Calculations on BGaIn₂P₄ (No. 6) with PET-OMat-S (machine-learned potential) yield a formation energy of -0.07 eV per atom. With DFT-PBE, we obtain for BiO₄Sb (No. 65) (+0.8% uniaxial strain along [001]) a static relative permittivity of 24.1. When unstrained BiO4Sb (C2/c) is measured, the static permittivity is 19.3 (powder, microwave dielectric measurement).